crystal  space group  experimental value  method  volume [Å³/atom]
lanthanum monosilicide  Cmcm  LaSi (Pnma): volume = 25.16 Å³/atom (diffraction)  r2SCAN+rVV10  25.7
W12BeY11O48  P1  -  r2SCAN+U  12.8
Au2BaO4  I4_1/a  volume = 15.14 Å³/atom (diffraction)  DFT-r2SCAN  15.4
cubic hafnium molybdate  P2_13  -  DFT-r2SCAN  17.4
AcNa2F5  Cmcm  -  PBE0  15.5
Ni16Ag3Cd3As7  R3m  -  DFT-r2SCAN  13.0
Sc4K3Te8  R-3m  -  r2SCAN+rVV10  31.8
Pa2CuAu3  Fmmm  -  DFT-PBEsol  19.1
Ti11N13  Fmmm  -  DFT-r2SCAN  10.0
VAl2S4  Pnma  -  r2SCAN+rVV10  18.4
RhCsGeSeS3  R-3  -  DFT-r2SCAN  28.5
ZnCrB2O6  R-3  -  r2SCAN+rVV10  8.7
ordered CsK1.5Li1.5Ba0.5Ca0.5NiAs2S2  P-1  -  r2SCANh  26.2
AuReTaTi  P4/nmm  -  DFT-r2SCAN  16.3
NiCa2Si3  Pmmn  -  DFT-r2SCAN  19.0
Ba3P2Te6  R-3c  -  DFT-r2SCAN  39.6
Mg2Zr3Sb3N  P63/mcm  -  DFT-r2SCAN  19.7
Ca4Al6O14  R3m  -  DFT-HSE06  14.6
Li3B3Te2O12  Ia-3d  -  DFT-r2SCAN  8.7
BeAlVO4  Pnma  -  DFT-r2SCAN  8.8
SnW13V3As  Amm2  -  DFT-r2SCAN  16.2
Ta2Pb3S4  R-3m  -  vdW-DF3-opt2  22.7
GaFe3Si2  P6/mmm  -  DFT-r2SCAN  13.5
Ir16Sr5O32  Cm  -  DFT-r2SCAN  14.4
PdGaGe2Ir2Te3  P2_1/c  -  r2SCAN+rVV10  20.3
Bi3Sr5O12  P-1  -  DFT-r2SCAN  15.4
Be16Mg7Bi2Te23  P1  -  HSEsol  25.6
TaHf  P4/nmm  -  DFT-r2SCAN  20.2
sillenite-type bismuth silicon oxide  -  volume = 15.63 Å³/atom (diffraction)  DFT-r2SCAN  15.8
half-Heusler IrTiSb  -  -  DFT-r2SCAN  19.3
SrCuAu  P63/mmc  -  DFT-r2SCAN  23.7
PbZn5S6  C2/m  -  r2SCAN+rVV10  20.8